{"formula": "Sb4Te3", "sg": "R-3m", "case": "+5.4% shear strain between [11-20] and [0001]", "xc": "r²SCAN", "energy relative to the unstrained cell [meV/atom]": 6.216, "shear stress [GPa]": 1.081}
{"formula": "Ba5Sb2OTe", "sg": "P4/mmm", "xc": "MACE-MPA-0 (machine-learned potential)", "bulk modulus [GPa]": 32}
{"formula": "Hf4AgIn3", "sg": "I4/mmm", "xc": "optB88-vdW", "remark": "doubtful: it includes the strain energy of another functional's geometry", "energy of formation [eV per atom]": -0.1}
{"formula": "Ru3IrGa4", "sg": "R-3m", "xc": "SevenNet-l3i5 (machine-learned potential)", "elastic constant C44 [GPa]": 38.36, "Poisson's ratio (Hill average)": 0.418, "longitudinal speed of sound in a polycrystal [km/s]": 4.686, "transverse speed of sound in a polycrystal [km/s]": 1.763, "elastic Debye temperature [K]": 247.0}
{"formula": "WRuIr2O8", "sg": "Cmm2", "case": "+3% uniaxial strain along [100]", "xc": "LDA", "calculated band gap [eV]": 0.0}
{"formula": "wurtzite AlAs", "xc": "PBEsol+D3", "volume [Å³ per atom]": 23, "experiment": "AlAs (F-43m): volume = 22.67 Å³/atom (diffraction)"}
{"formula": "Ti2Co3Ga", "sg": "R-3m", "xc": "r²SCAN", "density [g/cm³]": 7.535, "mean distance to the nearest neighbour [Å]": 2.471, "lattice constant a [Å]": 4.812, "lattice constant c [Å]": 11.29, "mean distance from the Ti site to its 16 nearest neighbours [Å]": 2.812}
{"formula": "tetragonal Pd2B", "sg": "I4/mcm", "case": "in the Co2B lattice", "xc": "MS-B86bl", "density of states within about 0.4 eV of the Fermi level [states/eV per atom]": 0.306}
{"formula": "hexagonal CsGdO2", "sg": "P63/mmc", "case": "+4.5% (0001) biaxial strain", "xc": "GGA-PBEsol", "strain normal to the (0001) plane [%]": -2.317}
{"formula": "Cu3Ti", "sg": "Pmmn", "xc": "r²SCAN", "volume [Å³ per atom]": 13}
{"formula": "BaSrZr2O6", "sg": "Imm2", "case": "-2% uniaxial strain along [100]", "xc": "PET-MAD-S 1.6 (machine-learned potential)", "volume [Å³ per atom]": 14}
{"formula": "tetragonal Pt4CoAl5", "sg": "P4/mmm", "case": "in the Rh4CoAl5 lattice", "xc": "r²SCAN", "bulk modulus [GPa]": 275}